Calculated properties

r2SCAN+U gives Ba2 F7 Mo1 (space group P1, no. 1) a volume of 16.2 Å3/atom.

r2SCAN meta-GGA gives HfZrGe2 (space group R-3m) a volume of 20.2 Å3/atom.

r2SCAN+rVV10 predicts that Ca1 Cl6 K1 Pu1 (space group P-31c, no. 163) has a volume of 31.2 Å3/atom.

r2SCAN meta-GGA gives LaPd2PtSi (space group P4mm) a volume of 18.9 Å3/atom.

r2SCAN meta-GGA gives Nb5 Pt1 Ta2 (space group I4/mmm, no. 139) a volume of 17.5 Å3/atom.

r2SCAN+rVV10 gives Ba1 Li1 Pu1 Se3 (space group Cmcm, no. 63) a volume of 27.2 Å3/atom.

r2SCAN meta-GGA gives Bi1 F4 Tl1 (space group P2₁/m, no. 11) a volume of 16.3 Å3/atom.

r2SCAN meta-GGA gives Au4 Sc3 Zn1 (space group P4/mmm, no. 123) a volume of 18.4 Å3/atom.

r2SCAN+rVV10 predicts that Ba2 Ge1 O1 Zn1 (space group P2₁/m, no. 11) has a volume of 25.8 Å3/atom.

r2SCAN meta-GGA gives half-Heusler LiAlSn a volume of 22.0 Å3/atom.

r2SCAN meta-GGA gives Al4 Au2 Ca1 Si1 (space group P4/nmm, no. 129) a volume of 18.8 Å3/atom.

r2SCAN meta-GGA gives B2 Dy1 Ru3 (space group P6/mmm, no. 191) a volume of 13.0 Å3/atom. In the lab, it shows a volume of 13.08 Å³/atom (diffraction).

r2SCAN meta-GGA gives Ba₂LuCmO₆ (space group Fm-3m, no. 225) a volume of 16.1 Å3/atom.

r2SCAN+rVV10 gives Au(O2)F4 (space group P-1) a volume of 14.3 Å3/atom.

r2SCAN meta-GGA predicts that Cr1 Cu1 Ga2 Pt4 (space group P4/mmm, no. 123) has a volume of 14.3 Å3/atom.

r2SCAN meta-GGA gives Ca2 Pd1 Pt3 (space group R-3m, no. 166) a volume of 18.7 Å3/atom.

r2SCAN+rVV10 gives K6BrCl5 (space group C2/m) a volume of 31.1 Å3/atom.

r2SCAN meta-GGA gives NiPt3B (space group R-3m) a volume of 13.7 Å3/atom.

r2SCAN meta-GGA predicts that In6 Sn5 (space group C2/m, no. 12) has a volume of 27.6 Å3/atom.

r2SCAN+rVV10 predicts that Rb2LiYCl6 (space group Fm-3m) has a volume of 26.9 Å3/atom.

r2SCAN meta-GGA predicts that Pt4 Sr3 Zn4 (space group Immm, no. 71) has a volume of 21.8 Å3/atom.

r2SCAN meta-GGA gives CaPd4As2 (space group Cmmm) a volume of 17.8 Å3/atom.

r2SCAN+U+rVV10 predicts that Br6 K2 Mn1 Tl1 (space group P-1, no. 2) has a volume of 31.4 Å3/atom.

r2SCAN+rVV10 gives Br5 H1 Np1 (space group C2/c, no. 15) a volume of 30.7 Å3/atom.